vdW-DF predicts that ReSTe (P-3m1) has an electronic DOS in a window of about ±0.2 eV centered on the Fermi energy of 0.934 states/eV per atom.
r²SCAN+rVV10 predicts that NbAs2 (I4/mmm) has a mean atomic volume of 16.6 Å3/atom. In experiments on NbAs2 (C2/m), the volume is 18.01 Å³/atom (295 K, diffraction).
PBE predicts that VCu6Sn6 (Cmmm) has a magnetization M of 0.00 μB per atom.
PBE predicts that a sheet of NbSn3S4Se4 (remark: doubtful) has a WF of 5.45 eV.
PBEsol predicts that Sc3V3Bi2 (Amm2) (2 GPa) (remark: doubtful) has an electronic DOS in a window of about ±0.2 eV centered on the Fermi energy of 1.155 states/eV per atom.
r²SCAN gives K2PdCl4 (P4/mmm) (+1.2% biaxial strain in the (100) plane) a m_e* of 1.09 m_e.
r²SCAN+rVV10 gives PbHgSe2 (Cm) a mean atomic volume of 29.1 Å3/atom.
PBE+D3(BJ) gives Sc2Sb2SeTe5 (Cm) a theoretical E_g of 0.00 eV.